Computed values

With DFT (LDA), we obtain for CuVO₄ (space group No. 74) a mean atomic volume of 10.0 Å^3/atom.
With DFT-PBE, we obtain for VNbSi₄ (space group No. 22) (at 2.5 GPa) a mean atomic volume of 13.7 Å^3/atom.
Calculations on rubidium tantalate (space group No. 38) (same cell size and shape as KTaO₃) with DFT-PBE yield a minimum optical phonon frequency ω_min at the Γ point (imaginary modes negative) of 49.05 1/cm, an average high-frequency dielectric constant of 5.574 and a directionally averaged long-wavelength refractive index of 2.361.
With DFT-PBE, we obtain for ordered In₀.₅Ga₀.₅Te (space group No. 12) (remark: doubtful: it relaxed to a cell whose proportions differ from the given one's by over 8%) an E_f of -0.26 eV atom⁻¹.
In experiments on Li (Fm-3m), the volume is 21.35 Å³/atom (diffraction). Calculations on Li (space group Fm-3m) with DFT-PBEsol yield a mean atomic volume of 20.1 Å^3/atom.
With vdW-DF-cx, we obtain for HfV4S5Se5 (space group P3m1) (at 1 GPa) a calculated band gap of 0.00 eV.
Calculations on gallium nitride (space group No. 225) (same cell size and shape as ScN) with DFT (LDA) (remark: doubtful) yield a density of electronic states g(E) within roughly 0.2 eV on either side of the Fermi level of 0.097 states/eV per atom.
Calculations on AgMo₄ (space group No. 69) (+3% [010] uniaxial strain) with DFT-PBE yield a mean atomic volume of 16.4 Å^3/atom.
Calculations on NiPt₃GeSi₃ (space group No. 6) with DFT-PBE yield an E_f of -0.57 eV atom⁻¹.
Calculations on Cr₇Ta₆ (space group No. 166) with TPSS yield a density of electronic states g(E) within roughly 0.4 eV on either side of the Fermi level of 0.896 states/eV per atom.
With PET-OMat-S (machine-learned potential), we obtain for TiMg₂SiO₆ (space group No. 146) a mean atomic volume of 9.6 Å^3/atom.
With DFT-PBE, we obtain for V₆HoGe₄Si₂ (space group No. 191) a mean atomic volume of 15.2 Å^3/atom.
Experiment gives unstrained BAs (zincblende, F-43m) a band gap of 1.82 eV. Calculations on boron arsenide (space group No. 194) (+3% [11-20] uniaxial strain) with B3PW91 yield a calculated band gap of 0.00 eV.
With r2SCAN+D3(BJ), we obtain for B₂NP (space group No. 187) an E_f of 0.09 eV atom⁻¹.
With WC, we obtain for TiGe (space group No. 194) a density of electronic states g(E) within roughly 0.2 eV on either side of the Fermi level of 0.310 states/eV per atom and an avg. Fermi velocity vF of 3.087 10⁵ m/s.
With DFT (LDA), we obtain for TiVP2 (space group Imm2) (+0.8% biaxial strain in the (010) plane) (remark: doubtful: the smearing may have much effect on the result) a magnetic moment of 0.00 μB/atom.
With DFT-r2SCAN, we obtain for matlockite-type BaFI (remark: doubtful) an orientationally averaged effective hole mass (harmonic average) of 1.022 m0.
With DFT-PBEsol, we obtain for ZrHfCN (space group No. 123) a density of electronic states g(E) within roughly 0.2 eV on either side of the Fermi level of 0.233 states/eV per atom, an avg. Fermi velocity vF of 8.554 10⁵ m/s, an arithmetic mean of the Voigt and Reuss shear moduli of 195.0 GPa, a polycrystalline Young's modulus (Hill) of 469.5 GPa, a C11 of 513.1 GPa and a C12 of 168.5 GPa.
With GW (G₀W₀@PBE), we obtain for ordered Sn₀.₂₅Si₀.₇₅C (space group No. 156) (-3% equibiaxial strain in (0001)) a calculated band gap of 1.26 eV.
With DFT-r2SCAN, we obtain for MoNbS₃ (space group No. 11) (+1.5% [001]/[010] shear strain) a mean nearest-neighbor separation of 2.420 Å, a minimum first-shell distance around S of 2.331 Å and a maximum first-shell S–neighbour separation r_max of 2.792 Å.
Calculations on Al₄RhEu (space group No. 51) with PBE+U yield an E_f of -0.59 eV atom⁻¹.
With DFT (LDA), we obtain for NbTaO₅ (space group No. 31) (+1% strain along [010], no Poisson relaxation) a mean nearest-neighbor separation of 1.880 Å, a minimum first-shell distance around Nb of 1.803 Å and a maximum first-shell Nb–neighbour separation r_max of 2.197 Å.
Calculations on NbZrHf₂O₈ (space group No. 115) (-1% equibiaxial strain in (110)) with PET-OMAD-S (machine-learned potential) yield a mean atomic volume of 10.6 Å^3/atom.
Calculations on CuTa (space group No. 194) with PET-OMat-S (machine-learned potential) (remark: without LO-TO splitting) yield a maximum zone-center phonon frequency (no LO-TO splitting) of 360 1/cm.